{"formula": "Rb2SrSn2Se4(010) surface", "sg": "C2/m", "case": "thickness t = 4.2 Å", "xc": "PBEsol", "EA [eV]": 3.28}
{"formula": "MgCd2SSe2(11-20) surface", "sg": "P3m1", "case": "thickness t = 3.9 Å", "xc": "HSE06", "EA [eV]": 3.52}
{"formula": "ZrPt2S6", "sg": "C2/m", "case": "two-dimensional (2D) nanosheet, 2L", "xc": "vdW-DF3-opt2", "remark": "doubtful: the cells may differ in a second way, such as a distortion that only some of them made, so their differences needn't come from the stated change", "EA [eV]": 5.10}
{"formula": "ZnBr2 (zinc bromide)", "case": "two-dimensional (2D) nanosheet", "xc": "PBEsol", "EA [eV]": 3.40}
{"formula": "GaAlSe2", "case": "sheet", "xc": "vdW-DF2", "remark": "doubtful", "EA [eV]": 3.19}
{"formula": "Tl2HgSiSe4(100) surface", "sg": "I-42m", "case": "thickness t = 11.9 Å", "xc": "HSE06", "EA [eV]": 4.22}
{"formula": "WVO4(001) surface", "sg": "P-421m", "case": "thickness t = 11.1 Å", "xc": "HISS", "remark": "doubtful", "EA [eV]": 5.38}
{"formula": "Pb2Sn2SSe3(110) surface", "sg": "P4mm", "case": "thickness t = 6.0 Å", "xc": "PBEsol", "EA [eV]": 3.23}
{"formula": "SrHN(010) surface", "sg": "Pnma", "case": "thickness t = 3.9 Å", "xc": "vdW-DF-cx", "EA [eV]": 2.02}
{"formula": "PbSn2S3(11-20) surface", "sg": "P-3m1", "case": "thickness t = 4.1 Å", "xc": "HSE06", "EA [eV]": 3.14}
{"formula": "Ag2SiSe3(010) surface", "sg": "P21/c", "case": "thickness t = 6.9 Å", "xc": "N12", "EA [eV]": 3.65}
{"formula": "monoclinic HfO2", "sg": "P21/c", "case": "(110) surface, 3.6 Å film", "xc": "HSE06", "EA [eV]": 2.06, "experiment": "HfO2 (phase not stated): electron affinity = 2.5 eV"}
{"formula": "Cd3S2Se(010) surface", "sg": "Cc", "case": "thickness t = 3.6 Å", "xc": "HSE06", "EA [eV]": 3.41}
{"formula": "InRhO3 perovskite(001) surface", "case": "thickness t = 10.5 Å", "xc": "HSE03", "EA [eV]": 3.98}
{"formula": "FrPbBi(010) surface", "sg": "Imm2", "case": "thickness t = 10.8 Å", "xc": "r2SCAN", "EA [eV]": 2.86}
{"formula": "BeHgZnTe3(010) surface", "sg": "Imm2", "case": "thickness t = 4.3 Å", "xc": "PBEsol", "EA [eV]": 3.40}
{"formula": "Ga2O3 (gallium oxide)", "sg": "Pbcn", "case": "(100) face, thickness t = 14.7 Å", "xc": "r²SCAN+D3(BJ)", "remark": "doubtful: the cell isn't fully relaxed", "EA [eV]": 3.79, "experiment": "Ga2O3 (C2/m): electron affinity = 4 eV (single crystal, (100) face, photoemission spectroscopy)"}
{"formula": "BaCaS2(11-20) surface", "sg": "P63/mmc", "case": "thickness t = 10.4 Å", "xc": "MGGAC", "EA [eV]": 1.38}
{"formula": "HBiSe2O6", "sg": "Cc", "case": "two-dimensional (2D) nanosheet, 2L", "xc": "rVV10", "remark": "doubtful", "EA [eV]": 2.63}
{"formula": "RbScS2(11-20) surface", "sg": "R-3m", "case": "thickness t = 5.7 Å", "xc": "HISS", "EA [eV]": 1.93}
{"formula": "Hf2ZrTiSe8", "sg": "P2/m", "case": "two-dimensional (2D) nanosheet, 1L", "xc": "HISS+SOC", "EA [eV]": 5.04}
{"formula": "Cd2Hg3STe4(010) surface", "sg": "Cm", "case": "thickness t = 6.8 Å", "xc": "r2SCAN", "EA [eV]": 4.02}
{"formula": "Al2NP(010) surface", "sg": "Cm", "case": "thickness t = 8.7 Å", "xc": "r²SCAN+D4", "EA [eV]": 3.86}
{"formula": "InP (indium phosphide)", "sg": "P42/mnm", "case": "(100) face, thickness t = 17.9 Å", "xc": "LDA", "EA [eV]": 4.53, "experiment": "InP (F-43m): electron affinity = 4.3 eV ((100) face, cleaned and annealed surface, UV photoemission)"}
{"formula": "Li3TaO4", "sg": "C2/m", "case": "(010) surface, 7.6 Å film", "xc": "r2SCAN", "EA [eV]": 4.75}
{"formula": "SrWO4 (strontium tungstate)", "sg": "Cmc21", "case": "(110) face, thickness t = 7.5 Å", "xc": "BEEF-vdW", "EA [eV]": 2.70}
{"formula": "NaRuBi2O6(001) surface", "sg": "P21/c", "case": "thickness t = 4.0 Å", "xc": "HSE06", "remark": "not the ground state", "EA [eV]": 3.44}
{"formula": "tetragonal scheelite bismuth vanadate(101) surface", "sg": "I41/a", "case": "thickness t = 9.3 Å", "xc": "PBEsol", "EA [eV]": 3.60}
{"formula": "Y2ScInN4(100) surface", "sg": "Pmm2", "case": "thickness t = 11.9 Å", "xc": "HSEsol", "EA [eV]": 1.98}
{"formula": "AlB5N6(100) surface", "sg": "C2", "case": "thickness t = 11.9 Å", "xc": "r2SCAN", "remark": "doubtful: the cell isn't fully relaxed", "EA [eV]": 4.40}
{"formula": "Mo4TeSe2S5", "case": "sheet", "xc": "r2SCAN", "remark": "doubtful", "EA [eV]": 4.00}
{"formula": "KLiPdCl6(11-20) surface", "sg": "P312", "case": "thickness t = 9.4 Å", "xc": "HLE16", "EA [eV]": 8.58}